DFT results

Crystal, Space group, Case, experiment, Functional, Remark, Result
La1 Pd6 Th1, #123, -, -, DFT (r2SCAN), -, theoretical density 11.35 g/cc; ΔE vs. competing phases -6 meV/atom; E_coh per atom 5.22 eV per atom; density of states at the Fermi level 0.14 per eV per atom
PbMg7Sc16O32, P-43m, -, -, "r2SCAN, quasi-harmonic to first order", -, "mean linear thermal expansion coefficient at 300 K from r2SCAN 6.9 10⁻⁶/K; linear thermal expansivity α averaged from 300 K to 1000 K using the r2SCAN meta-GGA 8.5 10⁻⁶/K; r2SCAN Grüneisen parameter γ at 300 K 1.19; αV BT (300 K, r²SCAN) 3.07 MPa/K"
Bi1 Ge3 Li1 Te5, #160, -, -, r2SCAN+rVV10, -, formation enthalpy -0.25 eV per atom
La1 N4 Zr4, #87, -, -, DFT (r2SCAN), -, net magnetic moment μ 0.00 Bohr magnetons per atom
B2 Mg1 O6 Zr1, #148, -, -, hybrid DFT (HSE06), -, calculated minimum direct band gap 6.16 eV
Cs4Ca3Cl10, I4/mmm, -, -, r2SCAN+rVV10, -, theoretical density 3.03 g/cc; ΔE vs. competing phases 1 meV/atom; E_coh per atom 3.99 eV per atom
Bi17 Ga1 In6 O36, #1, non-spin-polarized, -, r2SCANh, -, calculated band gap Eg 3.11 eV
Zn1 Zr1, #221, elements: metals, -, DFT-LDA, -, minimum site-exchange energy of two unlike atoms 1.89 eV
Be2 N2 Sr1, #140, -, -, DFT (r2SCAN), -, net magnetic moment μ 0.00 Bohr magnetons per atom
Zr4Co3Ni, Im-3m, (211) surface, -, DFT (r2SCAN), -, E_surf 2.06 J/m^2
rhombohedral antimony, -, -, volume = 30.14 Å³/atom (diffraction), DFT (r2SCAN), -, atomic volume 31.6 Å^3/atom
Bi3SbTe6, R-3m, "neutral Te vacancy, Te-rich", -, r2SCAN+rVV10, -, formation enthalpy 1.69 eV
Ga2 Ge1 N4 Zn1(230) surface, #31, -, -, r2SCAN+rVV10, -, E_surf 2.04 J/m^2
Fe1 Ru2 Si1(111) surface, #225, -, -, r2SCAN+rVV10, -, E_surf 3.35 J/m^2
bismuth oxide, #114, -, "band gap = 2.58 eV (β, tetragonal), density = 9.14 g/cm³ (β, tetragonal)", hybrid DFT (HSE06), -, calculated minimum direct band gap 2.86 eV; calculated SOC-corrected band gap 2.64 eV; theoretical density 8.73 g/cc; ΔE vs. competing phases 12 meV/atom
Al7 O48 Rh1 Y24, #1, -, -, hybrid DFT (HSE06), -, calculated band gap Eg 2.36 eV
Br6 Ca1 Cs4, #167, -, -, r2SCAN+rVV10, -, atomic volume 41.1 Å^3/atom
O5 Sc1 Ti2, #9, -, -, r2SCAN+U, -, atomic volume 11.3 Å^3/atom
STGS(11-21) surface, #150, -, -, DFT (r2SCAN), -, E_surf 1.18 J/m^2
cesium strontium bromide, #62, -, -, r2SCAN+rVV10, -, theoretical density 3.84 g/cc; ΔE vs. competing phases 19 meV/atom; E_coh per atom 3.72 eV per atom
N3 Ta1 Zn2, #36, nitrogen self-interstitial (N_i), -, "r2SCAN, against HSE06's band edges", -, donor ionisation energy (EC − ED) 2.04 eV; EA − EV 2.31 eV; depth ΔE of the deepest defect level from the closer of Ec and Ev 1.45 eV
SrCaN, R3m, -, -, DFT (r2SCAN), -, bulk modulus 31 GPa
cubic perovskite strontium ferrate(IV), #221, (100)-oriented surface, -, DFT (r2SCAN), -, E_surf 1.19 J/m^2
In5 La1, #71, -, -, r2SCAN+rVV10, -, formation enthalpy -0.40 eV per atom
C1 Os2 Si1 Th1(112) surface, #63, -, -, DFT (r2SCAN), -, E_surf 1.76 J/m^2
O6 Te1 W1, #14, -, -, r2SCAN+rVV10, -, shear elastic modulus 113 GPa; Young's modulus 239 GPa
Al2 K7 Sb5, #11, -, -, r2SCAN+rVV10, -, shear elastic modulus 14 GPa; Young's modulus 35 GPa
HfNbO4, I41md, interstitial Zn, -, DFT (r2SCAN), "with one Nb atom pushed out of its site, with the framework broken", Zn binding energy (one added atom) -2.48 eV
Mg2 Rh3 Si1, #194, -, -, DFT (r2SCAN), -, net magnetic moment μ 0.00 Bohr magnetons per atom
dihafnium silicide, #140, -, "density = 11.7 g/cm³ (tetragonal, calculated from lattice constants)", DFT (PBEsol), -, theoretical density 11.73 g/cc; ΔE vs. competing phases -67 meV/atom; density of states at the Fermi level 0.43 per eV per atom
ordered Sc0.5Al0.5N, #26, -, -, hybrid DFT (HSE06), -, net magnetic moment μ 0.00 Bohr magnetons per atom
Ga17 Ru7 Zr6, #225, -, -, DFT (r2SCAN), -, atomic volume 15.8 Å^3/atom